Calculated properties

crystal  symmetry  case  theory  remark  result  experiment
Be<sub>2</sub>Si<sub>2</sub>P<sub>3</sub>As  #6  P1 site ordering, fraction of unlike pairs = 50%  r²SCAN  doubtful: the gap is so narrow that the bands may be inverted  electron effective mass 0.26 electron masses  -
Al<sub>2</sub>Se<sub>5</sub>  #12  pressurized to 3 GPa  r2SCAN+D3(BJ)  -  hole mass (harmonic mean over directions) 0.777 m_e  -
CH4N2Se  Pmc21  on the lattice of CH4N2S  r2SCAN+D3(BJ)  doubtful: a control may not isolate what it is meant to, or may not be quite as described  calculated smallest direct gap 3.149 eV  -
Chevrel-phase Mo<sub>3</sub>Te<sub>4</sub>  -  under biaxial strain of -1.6% in the (11-20) plane  PET-MAD-S 1.6 (machine-learned potential)  -  volume 25.9 Å³ per atom  unstrained Mo3Te4 (R-3): volume = 24.94 Å³/atom (293 K, diffraction)
Ag<sub>2</sub>MgSiS<sub>4</sub>  #31  at the lattice parameters of Ag<sub>2</sub>CdSiS<sub>4</sub>  HSE06  -  calculated band gap 2.76 eV  -
K<sub>2</sub>NbRuO<sub>6</sub>  #225  -  MS2  -  density of states within about 0.2 eV of the Fermi level 0.547 states/eV per atom  -
CdZnS2  Pna21  -  PBE0  -  calculated band gap 3.34 eV  -
fcc Ru  -  under biaxial strain of -1% in the (111) plane  r²SCAN  -  density of states within about 0.2 eV of the Fermi level 1.014 states/eV per atom; mean Fermi velocity 7.200 10⁵ m/s; energy relative to the unstrained cell 6.277 meV/atom; mean in-plane stress, positive in tension -7.750 GPa  -
NiAu2Sn4  R-3m  on the lattice of PdAu2Sn4  optPBE-vdW  -  calculated band gap 0.00 eV  -
C4H5N2O3P  P21/c  at 1 GPa  rVV10  doubtful  hole mass (harmonic mean over directions) 2.211 m_e  -
MgMn<sub>2</sub>Zn<sub>3</sub>S<sub>2</sub>Se<sub>4</sub>  #8  -  HSE06  -  magnetic moment 0.83 μB per atom  -
rhombohedral perovskite LaCuO<sub>3</sub>  -  -  r²SCAN  -  lattice constant a 5.496 Å; lattice constant c 13.16 Å; density 7.247 g/cm³; mean distance to the nearest neighbour 2.053 Å  a = 5.499, c = 13.217 Å (diffraction)
CrRuFe<sub>2</sub>  #123  -  LDA  doubtful  magnetic moment 0.33 μB per atom  -
Ti4WC2N3  R3m  -  vdW-DF-C09  -  density of states within about 0.2 eV of the Fermi level 0.401 states/eV per atom  -
Ti<sub>2</sub>Ru<sub>7</sub>  #69  at the lattice parameters of Ti<sub>2</sub>Al<sub>7</sub>  PBEsol  -  density of states within about 0.2 eV of the Fermi level 1.560 states/eV per atom  -
CsUF<sub>6</sub>  #148  -  LDA+U  doubtful  shear modulus (Hill average) 8.40 GPa; Young's modulus (Hill average) 22.32 GPa; elastic constant C11 49.36 GPa; elastic constant C12 17.30 GPa; elastic constant C13 4.79 GPa; elastic constant C33 45.39 GPa  -
BaNiO2  Cmcm  +1.6% biaxial strain in the (100) plane  PBEsol  doubtful: two programs disagree under PBEsol  energy relative to the unstrained cell 4.111 meV/atom  -
Y<sub>2</sub>Cr<sub>3</sub>Al  #166  -  optPBE-vdW  -  formation energy 0.14 eV per atom  -
LaScCu2Ni2  P-3m1  -  PBEsol  -  volume 16.9 Å³ per atom  -
Pt<sub>8</sub>Ag  #139  -  PBEsol  -  density 20.34 g/cm³; mean distance to the nearest neighbour 2.770 Å; lattice constant a 8.320 Å; lattice constant c 3.937 Å; mean distance from the Pt site to its first shell of neighbours 2.918 Å  -
AlInCr<sub>2</sub>O<sub>8</sub>  #164  -  HSE06  doubtful  electron effective mass 1.50 electron masses  -
Zn<sub>2</sub>Ge<sub>2</sub>PAs<sub>3</sub>  #5  -  M06  -  calculated band gap 1.75 eV  -
Ta<sub>2</sub>TiMo<sub>9</sub>  #71  -  TM  doubtful: it includes the strain energy of another functional's geometry  formation energy -0.13 eV per atom  -
CaZrN2O8  P-3  -  PBEsol  doubtful: two programs disagree under PBEsol  calculated band gap 3.24 eV  -
PdPt<sub>2</sub>Si<sub>4</sub>  #166  at the lattice parameters of PdNi<sub>2</sub>Si<sub>4</sub>  mBEEF  -  density of states within about 0.2 eV of the Fermi level 0.252 states/eV per atom  -
NpSeO5  -  sheet  PBEsol  -  magnetic moment 0.14 μB per atom  -
C<sub>4</sub>H<sub>5</sub>BrClN<sub>3</sub>  #2  -  optB86b-vdW  doubtful: it includes the strain energy of another functional's geometry  formation energy -0.20 eV per atom  -
PuOs<sub>2</sub>  #227  -  SevenNet-0 (machine-learned potential)  -  elastic constant C11 272.1 GPa; elastic constant C12 257.0 GPa; elastic constant C44 -13.17 GPa  -
La3CeCu2O8  Amm2  -  BEEF-vdW  doubtful: the average over energy may be far from the value at the Fermi level itself, and can even change the other way  density of states within about 0.4 eV of the Fermi level 0.754 states/eV per atom  -
C<sub>20</sub>H<sub>8</sub>Cl<sub>4</sub>N<sub>2</sub>  #14  -  r2SCAN+D3(BJ)  -  lowest optical phonon at the zone centre (negative if imaginary) 27.47 cm⁻¹  -
Rb<sub>2</sub>SrSn<sub>2</sub>S<sub>4</sub>  #12  (001) in-plane biaxial strain of +2%, no out-of-plane cell relaxation  WC  -  hole mass (harmonic mean over directions) 0.651 m_e  -
Cd7STe6  R3m  -0.5% biaxial strain in the (0001) plane  optPBE-vdW  -  calculated band gap 0.31 eV  -